formula & space group & case & method & remark & result & lab value \\
\hline
rhombohedral Mg2SSe(11-20) surface & R-3m & film thickness 3.8 Å & PBEsol & - & average nearest-neighbor distance ⟨dNN⟩ 2.429 Å; z_max − z_min of the slab's atomic positions 2.435 Å; smallest interatomic separation 2.378 Å & - \\
tetragonal As2Co2Sr(1 0 1) surface & I4/mmm & film thickness 7.5 Å & CHGNet 0.3.0 (machine-learned potential) & - & γ_surf 0.66 J m⁻² & - \\
rhombohedral S2W & - & nanosheet, 3L & PET-MAD-S 1.6+D3(BJ) (machine-learned potential) & - & energy of cleavage 0.54 J m⁻² & - \\
monoclinic Al2AsIn2P3 & Cm & neutral In vacancy (site 2 of 2), +0.5% biaxial strain in the (001) plane of the ordered structure, 48-atom supercell & PBE & doubtful: the moment doesn't fit the electron count, so bands are partly filled on this k-mesh & calculated largest Eg near the Fermi energy 1.271 eV; calculated energy gap between occupied and unoccupied states 0.000 eV & - \\
rhombohedral Li2NbO6Ta & R3 & - & PBEsol & doubtful: the result may have an error that comes from the set-up or the analysis & me* 1.30 m₀ & - \\
rock-salt PbSe & - & - & PBE & - & ΔEf -0.56 eV/atom & formation enthalpy -102.9 kJ/mol (298 K) \\
MnFe2Co2 & Imm2 & (010) surface, 6.9 Å film & PBEsol & doubtful & magnetic moment 1.51 Bohr magnetons per atom & - \\
monoclinic Al5In3Sb8 & Pm & substitutional As on the Sb site (site 4 of 8), site fraction 1/16 & PBEsol & - & lattice parameter a 7.681 Å; b-axis lattice constant 4.434 Å; lattice constant c 14.69 Å; doped-site bond distance d_avg, averaged over the 4 nearest neighbours 2.566 Å; relative change in volume per atom -1.429 % & - \\
trigonal CoFeNi & P3m1 & - & PET-OMat-S (machine-learned potential) & without LO-TO splitting & highest-frequency Γ mode without LO–TO splitting 268 cm⁻¹ & - \\
rhombohedral AsAuBiCl & R3m & nanosheet, 4L & PBE+D3(BJ) & - & calculated band gap Eg 0.00 eV & - \\
monoclinic In4S2SeTe & Cm & nanosheet, 2L & vdW-DF-cx & - & energy of cleavage 0.29 J m⁻² & - \\
hexagonal MoSe4W & P-6m2 & - & vdW-DF-cx & - & calculated largest Eg near the Fermi energy 0.808 eV; calculated energy gap between occupied and unoccupied states 0.808 eV & Mo0.5W0.5Se2 (monolayer, P63/mmc): optical gap 1.63 eV (monolayer, 12 K, photoluminescence) \\